| Formula | System | Functional | Density of states N(E) averaged over approximately EF ± 0.2 eV [states/eV per atom] | Average Fermi velocity [10⁵ m/s] | Tm [K] | expt. |
|---|---|---|---|---|---|---|
| CsCl-type AlIr | at 8 GPa | r2SCAN meta-GGA | 0.190 | 4.359 | 3052 | AlIr (Pm-3m) at ambient pressure: melting point 2393 K (phase-diagram study by thermal analysis) |